Within r2SCAN, Y2Mn2O5N in Pmn21 is found to have a volumetric mass density of 5.85 g/cc, a decomposition energy (negative if stable) of 88 meV per atom, a cohesive energy of 6.03 eV per atom and a total density of states (TDOS) at E_F of 0.09 per eV per atom. Within PBE, FeN2 (iron pernitride) in Pnnm is found to have an average volume per atom of 7.7 Å3/atom. ordered CdTe0.6Se0.4 in R3m was studied in rev-vdW-DF2, where its net spin moment equals 0.00 μ_B/atom. PdSe6Cl2 in P21/c was studied in r2SCAN+rVV10, where its average volume per atom equals 25.9 Å3/atom. Within PBE, Ti3W2Ir3 in P63/mcm is found to have a net spin moment of 0.00 μ_B/atom. Cs4NiO5 in Cm was studied in r2SCAN+U, where its ΔE_f equals -1.14 eV per atom. La5Pb3Br in P63/mcm was studied in PBE, where its maximum local moment m_max equals 0.23 μ_B, its net magnetization equals 0.06 T, its absolute DOS spin polarization at E_F equals 22 % and its energy advantage of parallel spin alignment over the best alternative arrangement equals 5 meV per magnetic atom. AgVF7 in Imma was studied in r2SCAN+U, where its volumetric mass density equals 3.44 g/cc and its decomposition energy (negative if stable) equals 21 meV per atom. Within HSE06, Cs2KAs in P63/mmc is found to have a bulk modulus calculated with the HSE06 hybrid functional of 12 GPa, a shear modulus calculated with the HSE06 hybrid functional of 6 GPa and a HSE06 Young's modulus of 15 GPa. Within PBE, ScW5Pt2 in P4/mmm is found to have a volumetric mass density of 16.77 g/cc, a decomposition energy (negative if stable) of 236 meV per atom, a cohesive energy of 7.33 eV per atom and a total density of states (TDOS) at E_F of 0.71 per eV per atom. Ti2Co4SnSi in R-3m was studied in PBE, where its net spin moment equals 0.50 μ_B/atom. cristobalite-like GeSe2 in I-42d was studied in HSE06, where its calculated smallest direct band-gap energy E_g,dir equals 2.71 eV. In the lab, GeSe2 (P21/c) shows a band gap of 2.5 eV (crystalline). Within PBE, NiCoGeO4 in Imma is found to have a maximum local moment m_max of 2.46 μ_B, a net magnetization of 0.00 T and an energy advantage of parallel spin alignment over the best alternative arrangement of -9 meV per magnetic atom. Na4TlF5 in R-3m was studied in r2SCAN+rVV10, where its volumetric mass density equals 4.83 g/cc and its cohesive energy equals 3.86 eV per atom. RbCrICl2 in Pc was studied in r2SCAN+U, where its volumetric mass density equals 3.61 g/cc and its decomposition energy (negative if stable) equals 63 meV per atom. TiCoB3 in Imma was studied in r2SCAN, where its ΔE_f equals -0.74 eV per atom. Within PBE, Tb2PtAl6Si4 in R-3m is found to have an average volume per atom of 19.7 Å3/atom. In the lab, Tb2PtAl6Si4 (R-3m) shows a volume of 19.55 Å³/atom (293 K, diffraction). Within HSE06, LiNbO3 (lithium metaniobate) in Fmm2 is found to have a calculated smallest direct band-gap energy E_g,dir of 4.32 eV. In experiments on LiNbO3 (R3c), the smallest direct gap is 3.8 eV (single crystal, optical absorption). V2N (divanadium nitride) in Pnnm was studied in PBEsol, where its net spin moment equals 0.00 μ_B/atom. Within the learned potential PET-MAD, at its own relaxed structure and not DFT's, Hf4AlB4 in Immm is found to have a volume after relaxation with a machine-learning potential only of 12.98 Å3/atom, a ML-potential formation energy at its own relaxed geometry of -0.832 eV per atom and a ML-predicted energy above hull at the ML-relaxed geometry of 27 meV per atom. Within r2SCAN, Cu5ScS4 in P2/m is found to have an average volume per atom of 16.0 Å3/atom. Within r2SCAN, Li6Si2O7 (hexalithium disilicate) in P-421m is found to have a volumetric mass density of 2.44 g/cc, a decomposition energy (negative if stable) of 16 meV per atom and a cohesive energy of 5.19 eV per atom. GaSnPN4 in I-4 was studied in r2SCAN, where its net spin moment equals 0.00 μ_B/atom. MnF3 (manganic fluoride) in C2/c was studied in r2SCAN+U, where its maximum local moment m_max equals 3.30 μ_B and its energy advantage of parallel spin alignment over the best alternative arrangement equals 8.1 meV per magnetic atom. Experimentally, MnF3 (C2/c) has an ordered moment of 4 μB (monoclinic, for Mn, 4.2 K).